At the r2SCAN+rVV10 level, Hf2Co2SiGe3 [Amm2] shows a heat of formation of -0.4 eV per atom.
At the CHGNet 0.3.0 (machine-learned potential) level, CaC4O4 [I41/amd] (+0.8% uniaxial strain along [100]) shows a V/N of 14 Å³ per atom.
According to r2SCAN-L, Rh5Pt [P-62m] has a near-Fermi-level density of states (DOS, window half-width ≈ 0.2 eV) of 1.942 states/eV per atom.
At the LAK level, SrPtPb [P2₁3] shows a near-Fermi-level density of states (DOS, window half-width ≈ 0.4 eV) of 0.456 states/eV per atom.
According to PBEsol, Fe₃CoPt₂Ni₂ [Pmmm] (-1.5% axial strain in the [100] direction) has a magnetization M of 1.5 μB per atom.
According to HSE06, Ga₆AlP₆As [R3m] (under 2 GPa) has a calculated energy gap of 2.0 eV.
According to PBEsol, InGaN2 [R3m] (+3.6% shear strain between [11-20] and [1-100]) has a strain energy per atom of 4.375 meV per atom and a shearing stress of 2.907 GPa.
According to r2SCAN, Zr₃InN [Pm-3m] (-1% axial strain in the [001] direction) has a uniaxial stress σ (positive in tension) of 1.211 GPa.
According to GAM, CdSrCrSnO6 [F-43m] has a near-E_F spin polarization of 99.50 % and a largest local magnetic moment (spin contribution) of 2.216 μ_B.
According to TASK, Al₃Ga₃S₆TeSe₂ [Cm] ((001) biaxial strain, ε = +1%) has a directional harmonic mean hole mass ⟨1/m_h*⟩⁻¹ of 0.835 m_e.
At the HSE06+D3 level, AuS₂Cl [C222₁] (+1% axial strain in the [100] direction) shows a lattice parameter a of 8.295 angstrom, a b lattice parameter of 10.89 angstrom, a density of 4.872 g/cm3, an average nearest-neighbor distance of 2.159 angstrom, a d_min(Au–first shell) of 2.339 angstrom and a longest Au bond length in the first coordination shell of 2.474 angstrom.
At the GLLB-SC level, CaSiF₆ (calcium hexafluorosilicate) [R-3] (-2% axial strain in the [0001] direction) shows a calculated energy gap of 13.9 eV.
At the r2SCAN level, Hf2TiFe4Ge4 [Immm] (remark: doubtful) shows a heat of formation of -0.4 eV per atom.
At the PBEsol level, In₂AgSb [Amm2] (remark: doubtful) shows a near-Fermi-level density of states (DOS, window half-width ≈ 0.2 eV) of 0.300 states/eV per atom.
At the r2SCAN+D3(BJ) level, C₁₄H₁₀N₄S₄ [C2/m] (-3.6% axial strain in the [001] direction) shows a V/N of 11 Å³ per atom.
At the r2SCAN level, Sn₄Ge₂STe₅ [P3m1] shows a lattice parameter a of 4.319 angstrom, a lattice constant c of 22.22 angstrom, a density of 5.970 g/cm3 and an average nearest-neighbor distance of 2.923 angstrom.
Measurements on unstrained BaCu2SiSe4 (trigonal) find a band gap of 2.62 eV (single crystal). According to HSE06, BaCu2SiSe4 [I222] (-0.8% uniaxial strain along [100]) has a calculated energy gap of 1.8 eV.
According to WC, AgBiSiSe₄ [C2] (atomic ordering with C2 symmetry) (remark: doubtful: it includes the strain energy of another functional's geometry) has a heat of formation of -0.2 eV per atom.
At the LDA level, A15 V₃Ir ([110]–[001] shear strain: +4.5%) shows a strain energy per atom of 8.898 meV per atom and a shearing stress of 4.886 GPa.
In experiments on unstrained InN (P63mc), the volume is 15.39 Å³/atom (diffraction). According to r2SCAN, InN (indium nitride) [P4₂/mnm] ((001) biaxial strain, ε = -1%) has a V/N of 16 Å³ per atom.
According to r2SCAN, Sn₄S₃Te [Cmmm] has a longest Te bond length in the first coordination shell of 3.084 angstrom.
At the r2SCAN level, HfTi₂Cr₂N₅ [R3m] (R3m chemical order, 10% hetero-pairs) (remark: not the ground state) shows a magnetization M of 0.5 μB per atom.
Experiment gives Cs2ThCl6 (P-3m1) a formation enthalpy of -508.7 kcal/mol (298 K, solution calorimetry). According to MACE-MPA-0 (machine-learned potential), Cs2ThCl6 [Fm-3m] has a heat of formation of -2.3 eV per atom.
At the PET-OMAD-S (machine-learned potential) level, Be₃CdHg₃S₇ [R3m] shows a V/N of 20 Å³ per atom.